Simulation summary

DFT (r2SCAN) predicts that NbRh in P2/m, No. 10 has a DOS near EF (about ±0.2 eV) of 0.977 states/eV per atom.
As measured, GaSb (F-43m) has a thermal conductivity of 36 W/(m K) (1.5e+17 carriers per cm³, 300 K, p-type). As measured, unstrained GaSb (F-43m) has a thermal conductivity of 36 W/(m K) (300 K, handbook value). As measured, unstrained GaSb (cubic, F-43m) has a thermal conductivity of 0.35 W/(cm K) (298 K). DFT-PBEsol predicts that gallium antimonide ((111) plane strained biaxially by +2.4%) has a lowest optical phonon frequency at Γ (imaginary shown as negative) of 205.7 1/cm, a mean κ_lat (T = 300 K) of 25.31 W m⁻¹ K⁻¹, an in-plane (⊥ c) lattice thermal conductivity at 300 K of 24.49 W m⁻¹ K⁻¹, a κph ∥ c at 300 K of 26.95 W m⁻¹ K⁻¹ and an isotopically pure lattice thermal conductivity κ_pure at 300 K, averaged over x, y and z of 25.84 W m⁻¹ K⁻¹.
DFT (r2SCAN) predicts that ZrPb3O8 in C222, No. 21 has a V/N of 15.6 Å^3/atom.
DFT-PBEsol gives TiNbMoZn in P4mm, No. 99 a bulk modulus B of 166 GPa.
DFT-PBEsol predicts that Pd7Cd in Fm-3m, No. 225 (uniaxial [110] strain of +2.4%) has a V/N of 15.1 Å^3/atom.
TM predicts that GdFe2Si2 in I4/mmm, No. 139 has a V/N of 14.6 Å^3/atom.
DFT (r2SCAN) gives Hf2TaNi in P4/mmm, No. 123 an E_form of -0.16 eV atom⁻¹.
DFT-PBEsol predicts that K6OTe2 in Fm-3m, No. 225 has a total (electronic + ionic) dielectric constant of 10.0.
DFT-PBEsol predicts that quaternary Heusler MnCoNiSn in F-43m has a lowest optical phonon frequency at Γ (imaginary shown as negative) of 177.2 1/cm.
DFT (r2SCAN) predicts that Zn4PbGeO8 in F-43m, No. 216 has a theoretical electronic band gap of 0.64 eV.
PET-OMAD-S (machine-learned potential) predicts that ordered InP0.2Sb0.8 in R3m, No. 160 has a lowest optical phonon frequency at Γ (imaginary shown as negative) of 26.49 1/cm, a mean κ_lat (T = 300 K) of 7.269 W m⁻¹ K⁻¹, an in-plane (⊥ c) lattice thermal conductivity at 300 K of 7.779 W m⁻¹ K⁻¹ and an isotopically pure lattice thermal conductivity κ_pure at 300 K, averaged over x, y and z of 7.294 W m⁻¹ K⁻¹.
optB88-vdW gives Hg4Al in Immm a DOS near EF (about ±0.2 eV) of 0.300 states/eV per atom.
HISS predicts that ScSbS2 in C2/c, No. 15 has a DOS near EF (about ±0.2 eV) of 0.144 states/eV per atom.
MACE-MPA-0+D3(BJ) (machine-learned potential) predicts that ScInNb2S8 in P2, No. 3 has a bulk modulus B of 72 GPa.
WC gives dicobalt nitride in Pnnm, No. 58 (+5.4% [010]/[100] shear strain) a theoretical electronic band gap of 0.00 eV.
hybrid DFT (HSE06) predicts that VMnAl in I4mm, No. 107 has a bulk modulus B of 195 GPa.